With DFT-PBEsol, we obtain for V₃TaSi₃Ge (space group Pmm2) a density of states within about 0.2 eV of the Fermi level of 0.653 states/eV per atom.

With DFT-PBE, we obtain for spinel Cr₂ZnSe₄ a largest spin moment on one atom of 2.964 μB. In the lab, it shows an ordered moment of 3.04 μB (for Cr, at 1.5 K, by neutron diffraction, on a powder).

Calculations on cadmium aluminate (space group I4̄) (at 4 GPa) with DFT-PBEsol yield a lattice constant a of 4.789 Å, a lattice constant c of 7.842 Å, a density of 4.253 g/cm³ and a mean distance to the nearest neighbour of 1.814 Å.

Calculations on beta-Ge3N4 (space group P63/m) (started as P63/m) with DFT-PBEsol (remark: without LO-TO splitting) yield a top optical phonon of 890 cm-1. In the lab, Ge3N4 (Fd-3m) shows a highest zone-centre phonon of 854 cm⁻¹ (polycrystal, Raman).

With rev-vdW-DF2, we obtain for Pt₃S₂Se₄ (space group C2/m) (-0.8% uniaxial strain along [010]) a density of states within about 0.2 eV of the Fermi level of 0.159 states/eV per atom, an energy relative to the unstrained cell of 0.499 meV/atom and a uniaxial stress, positive in tension of -0.996 GPa.

With DFT-PBE, we obtain for Ni2AgSn (space group Fm-3m) an energy of formation of 0.0 eV/atom.

With DFT (r2SCAN), we obtain for titanium monosilicide (space group Cmmm) (+3.38% shear strain between [010] and [001]) (remark: without LO-TO splitting) a top optical phonon of 370 cm-1.

With PBE+U, we obtain for NiSrSe₂O₆ (space group C2/c) a lattice constant a of 7.929 Å, a lattice constant b of 5.272 Å, a lattice constant c of 15.19 Å and a β of the conventional cell of 93.30 °.

Calculations on silica (space group P6₂22) with optB86b-vdW yield a volume of 14 Å³/atom. Experimentally, it has a volume of 13.23 Å³/atom (diffraction).

Calculations on ordered Hf₀.₅Zr₀.₅SiO₄ (space group Amm2) (at 6 GPa) with HSE06@PBE yield a computed smallest direct gap of 4.489 eV.

With DFT-PBEsol, we obtain for TiSiO4 (space group Pnc2) (-3% biaxial strain in the (001) plane) a computed band gap of 2.5 eV.

With DFT-PBE, we obtain for a two-dimensional structure of titanium trichloride a net moment of 0.2 μB/atom.

Calculations on ordered Zn₀.₅Cd₀.₅Ge₀.₅Si₀.₅O₃ (space group R3) with DFT-PBEsol (remark: doubtful) yield a hole mass (harmonic mean over directions) of 2.202 m_e.

Calculations on a sheet of Nb3WS4Se4 (+1% uniaxial strain in its plane, at right angles to a shortest lattice vector) with DFT-PBE (remark: doubtful) yield a work function of 5.5 eV.

With HSE06@PBE, we obtain for rock-salt NaF (space group Fm-3m) a computed band gap of 8.5 eV. When NaF (Fm-3m) is measured, the band gap is 11.5 eV (approximate value).

Calculations on AgHgIn6 (space group P-6m2) (-1% biaxial strain in the (0001) plane) with DFT-PBE yield a density of states within about 0.2 eV of the Fermi level of 0.421 states/eV per atom, an energy relative to the unstrained cell of 1.057 meV/atom and a mean in-plane stress, positive in tension of -0.563 GPa.